Ni4Au (R-3m, rhombohedral), pressure: 4 GPa; PBEsol; net magnetization 0.47 μB/atom
NaRhSe2 (P-3m1); PBEsol; second-order elastic constant C13 36.83 GPa; second-order elastic constant C33 72.33 GPa; second-order elastic constant C44 24.90 GPa; Poisson's ratio (Voigt–Reuss–Hill average) 0.283; polycrystalline longitudinal sound velocity 4.147 km s⁻¹; transverse elastic wave velocity in the polycrystal 2.280 km s⁻¹
In2GaAlP4 (Cm), -1.2% biaxial strain in the (100) plane; PBEsol; strain energy 3.279 meV atom⁻¹; average of the two in-plane principal stresses (tension taken as positive) -1.953 GPa
YInS2 (R-3m, rhombohedral), cell parameters taken from ScInS2; optB88-vdW (remark: without LO-TO splitting); top zone-centre optical mode 291 cm⁻¹
ordered Hf0.25Zr0.75C (Cm, monoclinic), cell parameters taken from HfZr3B4; HSEsol; average DOS within approximately ±0.2 eV of the Fermi level 0.107 states/eV per atom
WTiSiC3 (P3m1); vdW-DF2; average DOS within approximately ±0.2 eV of the Fermi level 0.424 states/eV per atom
Zn2Sb2O7 (C2/m, monoclinic); HSEsol; computed energy band gap 3.32 eV
YLuAl2O6 (R-3, rhombohedral); SevenNet-l3i5 (machine-learned potential); Voigt–Reuss–Hill shear modulus 71.75 GPa; Young's modulus (Voigt–Reuss–Hill average) 184.3 GPa; second-order elastic constant C11 279.8 GPa; second-order elastic constant C12 111.2 GPa; second-order elastic constant C13 69.87 GPa; second-order elastic constant C33 235.2 GPa
PbAl4Sb4S (R3m, rhombohedral), cell parameters taken from CdAl4Sb4S; PET-OMat-S (machine-learned potential) (remark: without LO-TO splitting); top zone-centre optical mode 429 cm⁻¹
Ba4MgTe5 (R-3m, rhombohedral); r²SCAN; computed energy band gap 1.81 eV
AgNO3 (R3c, rhombohedral); r²SCAN; computed energy band gap 1.90 eV
HfSn4S6Se4 (P3m1, trigonal); r2SCAN+D3(BJ)-ATM; computed energy band gap 0.61 eV
chalcopyrite ZnSiAs2, pressure: 2 GPa; HSE06; computed Eg^dir 1.736 eV; vs measured: ZnSiAs2 (I-42d) at ambient pressure: smallest direct gap = 2.13 eV (300 K, A transition, electroreflectance)
SrAgGe3 (I4mm, tetragonal); r2SCAN-L; average DOS within approximately ±0.2 eV of the Fermi level 0.266 states/eV per atom
K2HfF4BrCl (Cm, monoclinic); LDA (remark: doubtful: it includes the strain energy of another functional's geometry); formation energy -3.14 eV per atom
Cs2SrSnCl6 (Fm-3m, cubic); r²SCAN; me* 0.59 m0
SrAg2GeP (I4mm); PBEsol; bulk modulus 75 GPa
3R-AgInO2, uniaxial [11-20] strain of -2%; PET-OMat-S+D3(BJ) (machine-learned potential) (remark: without LO-TO splitting); top zone-centre optical mode 586 cm⁻¹; vs measured: unstrained AgInO2 (3-layer polytype, R-3m): highest zone-centre phonon = 614 cm⁻¹ (powder, Raman)
Sc2SnSe (R-3m, rhombohedral); PBEsol; ρ 5.521 g/cm³; nearest-neighbor distance averaged over all atoms 2.737 Å; a 3.704 Å; lattice parameter c 21.84 Å; mean distance d_avg of the 6 nearest atoms from the Sn site 2.969 Å
Pd2CuAl3 (P-3m1); EAM (force field) (remark: without LO-TO splitting); top zone-centre optical mode 255 cm⁻¹
HfLi2 (P6/mmm, hexagonal); PET-MAD-S 1.6 (machine-learned potential); formation energy 0.45 eV per atom
CrHfAs2 (P-3m1, trigonal); LDA; computed energy band gap 0.00 eV
CsRb2MgBr5 (Immm, orthorhombic), (100) plane strained biaxially by -0.75%; mBEEF; strain energy 0.654 meV atom⁻¹; average of the two in-plane principal stresses (tension taken as positive) -0.284 GPa
ordered RhIn0.2Al0.8 (P4/mmm, tetragonal); HSE06; lowest zone-center optical phonon frequency (negative if imaginary) 66.53 cm⁻¹
InGa2Al3Se3S3 (P31m, trigonal); rVV10; directionally averaged hole effective mass (harmonic mean) 0.380 m0; Voigt–Reuss–Hill shear modulus 16.52 GPa; Young's modulus (Voigt–Reuss–Hill average) 42.27 GPa; maximum zone-centre vibrational frequency of the computational cell 393.8 cm⁻¹; energy of mixing ΔE_mix (reference states: GaAlSeS and InAlSeS, both in space group P3m1) 2.093 meV atom⁻¹; Poisson's ratio (Voigt–Reuss–Hill average) 0.279
GaAlO3 (R3m), at 1.5 GPa; r2SCAN+D3(BJ) (remark: without LO-TO splitting); top zone-centre optical mode 794 cm⁻¹
TiMnGa (I4mm, tetragonal); HSE06; computed energy band gap 0.31 eV
CoNiZn2 (P4/mmm, tetragonal); PBEsol+SOC; net magnetization 0.24 μB/atom
AuSn (I4/mmm, tetragonal); HSE06; average DOS within approximately ±0.2 eV of the Fermi level 0.408 states/eV per atom
Cs2AuI (R-3m, rhombohedral); LDA+SOC; computed energy band gap 2.73 eV
orthorhombic NiGe (Pnma), +1% uniaxial strain along [001]; r²SCAN; average DOS within approximately ±0.2 eV of the Fermi level 0.314 states/eV per atom; strain energy 0.513 meV atom⁻¹; uniaxial stress (tension positive) 1.101 GPa
D019 Fe3Ga, uniaxial [0001] strain of +1.6%; PBEsol; a 5.077 Å; lattice parameter c 4.178 Å; ρ 8.448 g/cm³; nearest-neighbor distance averaged over all atoms 2.464 Å; shortest Fe–X distance (X in the first shell) 2.439 Å; largest Fe–ligand distance in the first coordination shell 2.639 Å